Simulation summary

Compound & Space group & System & experimental value & Method & Remark & Result \\
\hline
ZnCu$_{2}$Sc & Pm-3m, #221 & - & - & LDA (VWN) & doubtful: it includes the strain energy of another functional's geometry & relative energy vs. Fm-3m ordering 71.09 meV atom⁻¹ \\
montroydite (mercury(II) oxide) & - & ε$_{biax}$ = -2.4% in the (010) plane & unstrained HgO (Pnma): band gap = 1.9 eV (powder) & ωB97X & - & computed E$_{gap}$ 7.4 eV \\
C$_{2}$H$_{6}$Cl$_{5}$TaTe & Cmc2$_{1}$, #36 & at 3 GPa & - & r²SCAN+D3(BJ) & - & harmonic mean of the directional hole effective masses 1.328 m₀ \\
PdMo$_{5}$ & P4/mmm, #123 & with the lattice vectors of Ta$_{5}$Pd & - & v2-sregTM & - & density of electronic states g(E) within roughly 0.2 eV on either side of the Fermi level 1.210 states/eV per atom \\
Rb$_{2}$GeBr$_{4}$ & I4/mmm, #139 & - & - & WC & - & computed E$_{gap}$ 1.1 eV \\
Pt$_{2}$FeMn$_{3}$ & P4/mmm, #123 & with the lattice vectors of Mn$_{3}$FeNi$_{2}$ & - & PBEsol+DMFT & - & computed E$_{gap}$ 0.0 eV \\
Ni$_{2}$PtGe$_{4}$ & R-3m, #166 & - & - & PET-OMat-S (machine-learned potential) & - & softest optical mode frequency at q = 0 (negative if unstable) 73.38 cm-1 \\
Pt$_{2}$Hf$_{2}$Se$_{5}$Te$_{3}$ & Pm, #6 & - & - & rev-vdW-DF2 & - & ΔE$_{f}$ -0.7 eV/atom \\